Computed values

Cr2S3 (R-3) | B3LYP | net magnetic moment μ: 0.00 μB/atom
ZrO₂ (zirconium oxide) (#137), [100] axis strained by +2%, remaining dimensions unchanged | GGA-PBEsol | lowest zone-centre optic mode frequency (negative when imaginary): 49.68 cm^-1 | average high-frequency dielectric constant: 5.599 | long-wavelength refractive index n∞ averaged over polarisation directions: 2.366 [experimental value: ZrO2 (tetragonal, P42/nmc): refractive index = 2.05 (film, visible region, approximate); unstrained ZrO2 (tetragonal, P42/nmc): electronic permittivity = 4.9 (average over directions)]
Zr₃Ta₃Mo₂Si₄ (zirconium tantalum molybdenum silicide) (#38), [100]–[001] shear strain: +3.6% | GGA-PBEsol | electronic density of states near the Fermi level (within about 0.4 eV): 0.644 states/eV per atom | strain energy per atom: 9.244 meV/atom | shear component of the stress tensor: 5.026 GPa
YScP₂ (yttrium scandium phosphide) (#123) | GGA-PBEsol | density: 4.030 g/cc | average nearest-neighbor distance: 2.719 angstrom | unit-cell edge length a: 3.852 angstrom | c: 5.437 angstrom | average of the 6 shortest interatomic distances from the P site: 2.722 angstrom
Pd₃Si₂ (palladium silicide) (#187) | PET-OMat-S (machine-learned potential) | atomic volume: 15.8 Å³/atom
ordered Sr₀.₅Ca₀.₅SnO₃ (#123) | GGA-PBEsol (remark: doubtful) | direction-averaged hole mass mh (harmonic mean): 0.997 m_e
ordered In₀.₇₅Al₀.₂₅N (#6), -2% axial strain in the [100] direction | GFN1-xTB (tight binding) | strain energy per atom: 2.241 meV/atom | uniaxial stress (+ tensile, − compressive): -2.205 GPa
TaHfS₃Te (#156), P = 0.5 GPa | PBE+D3(BJ) | atomic volume: 21.5 Å³/atom
HfZr₂SiO₈ (#6) | GW (G0W0 from PBE) | calculated minimum direct energy gap: 4.547 eV
MnCoPd3Ni3 (P-4m2), +2% uniaxial strain along [001] | GGA-PBEsol | atomic volume: 12.5 Å³/atom
hexagonal NbSi₂ | MACE-MPA-0 (machine-learned potential) | elastic constant C44: 128.8 GPa | Poisson's ratio (Voigt–Reuss–Hill average): 0.253 | longitudinal acoustic velocity (polycrystalline average): 8.525 km s⁻¹ | polycrystalline shear wave velocity: 4.900 km s⁻¹ | elastic-constant Debye temperature TD: 661.7 K [experimental value: C44 = 145.3 GPa (single crystal, resonant ultrasound spectroscopy), Poisson's ratio = 0.18 (295 K, resonant ultrasound), Debye temperature = 579 K (calorimetric, low-temperature specific heat)]
Na₃H₆TaO₇ (#146), biaxial ε∥ = +1.6%, (0001) plane | GGA-PBE | strain energy per atom: 0.861 meV/atom | mean in-plane stress σ∥ (positive = tensile): 1.049 GPa
InGaAl2O6 (Cm) | SevenNet-0 (machine-learned potential) (remark: without LO-TO splitting) | ω_max(Γ): 768 cm^-1
2H-SiC (#186) | GGA-PBEsol | polycrystalline shear modulus in the Voigt-Reuss-Hill approximation: 184.7 GPa | E_VRH: 433.8 GPa | ΔE relative to R-3m: -332.4 meV/atom | Poisson's ratio (Voigt–Reuss–Hill average): 0.174 | Vickers hardness (empirical model): 27.89 GPa [experimental value: SiC (phase not stated): shear modulus = 169 GPa (296 K, listed among synthetic fibers), Poisson's ratio = 0.14 (ceramic grade SiC-2), Knoop hardness = 25.5 GPa (500 g load); SiC (α, P63mc): Young's modulus = 410 GPa (ceramic, sintered)]
intermetallic Ag₂PdAl (#156), P = 2.5 GPa | EAM (force field) (remark: doubtful: it relaxed to a cell whose proportions differ from the given one's by over 8%) | atomic volume: 16.1 Å³/atom
Ti₃VO₈ (titanium vanadium oxide) (#21) | r²SCAN | net magnetic moment μ: 0.08 μB/atom
NiPtF6 (R-3), +1.5% biaxial strain in the (0001) plane, other dimensions held | LDA | direction-averaged hole mass mh (harmonic mean): 4.496 m_e | highest spin magnetic moment among all atomic sites: 1.538 Bohr magnetons | strain energy per atom: 1.215 meV/atom | mean in-plane stress σ∥ (positive = tensile): 1.583 GPa
MnZn₄S₅ (manganese zinc sulfide) (#156), [0001]–[1-100] shear strain: +1.5% | GGA-PBE | average nearest-neighbor distance: 2.364 angstrom | d_min(S–first shell): 2.356 angstrom | d_max from S to its first coordination shell: 2.409 angstrom
In₂SbCl (#31), +1% axial strain in the [010] direction | GGA-PBEsol | unit-cell edge length a: 4.517 angstrom | lattice constant b: 9.338 angstrom | c: 5.474 angstrom | density: 5.565 g/cc | average nearest-neighbor distance: 2.706 angstrom | d_min(In–first shell): 2.598 angstrom
EuSnN₂ (europium tin nitride) (#156) | MACE-MPA-0 (machine-learned potential) | polycrystalline shear modulus in the Voigt-Reuss-Hill approximation: 6.45 GPa | E_VRH: 18.75 GPa | elastic constant C11: 85.58 GPa | elastic constant C12: 67.10 GPa | elastic constant C13: 64.11 GPa | elastic constant C33: 64.95 GPa
stishovite (SiO2) (P42/mnm), +3% uniaxial strain along [100], other dimensions held | non-SCC DFTB (tight binding) | strain energy per atom: 11.57 meV/atom | uniaxial stress (+ tensile, − compressive): 16.33 GPa
Li₂NbSbO₆ (#146), with the lattice vectors of Li₂NbBiO₆ | GGA-PBE (remark: doubtful) | average electron effective mass: 0.81 m_e
ordered HfSn₀.₅Ge₀.₅O₄ (#65), biaxial ε∥ = -0.5%, (001) plane | GGA-PBEsol | lowest zone-centre optic mode frequency (negative when imaginary): 78.20 cm^-1 | average high-frequency dielectric constant: 4.603 | long-wavelength refractive index n∞ averaged over polarisation directions: 2.145
fcc Ca (#225), P = 2 GPa | MEAM (force field) | atomic volume: 39.8 Å³/atom [experimental value: Ca (Fm-3m) at ambient pressure: volume = 43.93 Å³/atom (298 K, diffraction)]
Ni4Hg3Sn3 (P2/m), -0.75% biaxial strain in the (001) plane | GGA-PBE | unit-cell edge length a: 5.337 angstrom | lattice constant b: 4.416 angstrom | c: 7.791 angstrom | density: 10.79 g/cc | average nearest-neighbor distance: 2.646 angstrom | d_min(Ni–first shell): 2.638 angstrom
GeO, sheet | r²SCAN | average nearest-neighbor distance: 2.064 angstrom | height difference Δz between the highest and lowest atoms: 2.112 angstrom | unit-cell edge length a: 3.546 angstrom | average of the 4 shortest interatomic distances from the Ge site: 2.064 angstrom
Zr₃Te₂S (#155), biaxial ε∥ = +1.6%, (0001) plane | LDA | lowest zone-centre optic mode frequency (negative when imaginary): 116.6 cm^-1
HfTaSi₄ (hafnium tantalum silicide) (#22) | GGA-PBE | electronic density of states near the Fermi level (within about 0.2 eV): 0.216 states/eV per atom
IrCo₃GeSi₃ (#146), P = 6 GPa | GGA-PBEsol | unit-cell edge length a: 6.325 angstrom | c: 7.859 angstrom | density: 9.622 g/cc | average nearest-neighbor distance: 2.333 angstrom | d_min(Si–first shell): 2.322 angstrom | d_max from Si to its first coordination shell: 2.908 angstrom
YLuSi₂O₇ (#5) | GGA-PBE | d_min(Si–first shell): 1.640 angstrom | d_max from Si to its first coordination shell: 1.650 angstrom
Mg₃HgZn₂O₆ (magnesium mercury zinc oxide) (#8) | GGA-PBEsol | calculated Eg: 0.77 eV
AlIn3N2As2 (Pm) | PBE+D2 | electronic density of states near the Fermi level (within about 0.2 eV): 0.120 states/eV per atom